Simulation summary

nickel carbonate in R3̄c, #167 by DFT-r2SCAN -> net magnetic moment μ 0.0 Bohr magnetons per atom
2H-copper aluminum oxide in P6₃/mmc, #194 by TASK -> calculated difference between the minimum direct gap and the fundamental gap with the TASK functional 0.57 eV
NaBa₇W₈O₃₂(103) surface in I4̄, #82 by DFT-r2SCAN -> surface energy σ 0.5 J m-2
YTa(PO₄)₂(SO₄) in Cc, #9 by DFT-HSE06 -> calculated smallest valence-to-conduction band separation at the same k-point 4.80 eV, calculated band-gap energy (incl. SOC) 4.76 eV
Mg7Cd8ZnTe8Se8 in P1 by HSEsol -> calculated band gap 1.7 eV
Rb2Zn5As4 in Cmcm, temperature: 300 by DFT-r2SCAN -> highest principal lattice thermal conductivity (LTC) at room temperature from an r2SCAN phonon BTE calculation 1.64 W/(m K), isotopically pure average lattice thermal conductivity at room temperature (r2SCAN, BTE) 1.45 W/(m K), r2SCAN BTE 4ph share of heat-carrying phonon scattering at room temperature 7.0 %, phonon MFP at 50% of cumulative κL at room temperature from the Boltzmann transport equation with r2SCAN 25.8 nm, aa component of the lattice thermal conductivity tensor at room temperature (BTE with r2SCAN force constants) 1.64 W/(m K), lattice thermal conductivity along the b axis at room temperature (BTE, r2SCAN) 1.10 W/(m K)
MgAlBO4 in Pnma by DFT-HSE06 -> volume per atom 9 Å3/atom; vs measured: volume = 8.66 Å³/atom (diffraction)
SnSiO₃ in P2/c, #13 by DFT-HSE06 -> calculated smallest valence-to-conduction band separation at the same k-point 3.45 eV, calculated band-gap energy (incl. SOC) 3.44 eV
ordered Bi₂Sn₀.₂₅Ge₁.₇₅Se₅ in P3m1, #156 by r²SCAN+rVV10 -> volume per atom 26 Å3/atom
Ag₄CdGe₂S₇(111̄) surface in Cc, #9 by DFT-r2SCAN -> surface energy σ 0.3 J m-2
Hf₃V₂Ge₃ in P6₃/mcm, #193 by r²SCAN+rVV10 -> volume per atom 17 Å3/atom
AuSb2 in C2/c by DFT-r2SCAN -> shear modulus of elasticity 18 GPa, elastic modulus (E) 48 GPa
stannite Ag₂CdGeSe₄ in I4̄2m, #121 by r²SCAN+rVV10 -> E_form -0.3 eV per atom
Ti₄MoRe₅ in P4/mmm, #123 by DFT-r2SCAN -> shear modulus of elasticity 102 GPa, elastic modulus (E) 270 GPa
TiTa₅C₆(101̄) surface in C2/m, #12 by DFT-r2SCAN -> electron work function 3.5 eV
Sr₃SnO₅ in I4/mcm, #140 by r²SCAN+rVV10 -> shear modulus of elasticity 45 GPa, elastic modulus (E) 113 GPa
La₂Zn₂O₅ in Pnma, #62 by DFT-r2SCAN -> ρ 6.49 g cm⁻³, energy above the convex hull of competing phases 52 meV/atom, cohesive energy Ec 5.50 eV per atom
spinel zinc indate, gap: HSE06, wavelength: 589, thickness: 500 by an independent-particle absorption spectrum (r²SCAN, shifted to HSE06's gap) -> calculated offset of the absorption edge above Eg 0.47 eV, index of refraction n for 589 nm light 2.02, optical birefringence at 589 nm 0.000
Y₂Ni₁₂Ge₇ in P6̄, #174, spin-restricted by r²SCAN+rVV10 -> E_form -0.5 eV per atom
thallium hexafluorogermanate in P3̄m1, #164 by DFT-r2SCAN -> E_form -2.5 eV per atom
Mo₂NiP(100) surface in P2₁/m, #11, spin-restricted by DFT-r2SCAN -> electron work function 4.6 eV
Zr₃BeP₂ in Pnma, #62 by DFT-r2SCAN -> net magnetic moment μ 0.0 Bohr magnetons per atom
Mn₂Ni in Pnma, #62 by r²SCAN, from the Fermi surface -> directionally averaged Drude plasma energy 1.62 eV
ordered Cd₀.₆Zn₀.₄Te₀.₂Se₀.₈ in Imm2, #44 by r²SCAN+rVV10 -> Eb (hydrogenic donor) 13.7 meV, effective donor Bohr radius aD 51.3 Å, effective static dielectric constant seen by a point charge 10.2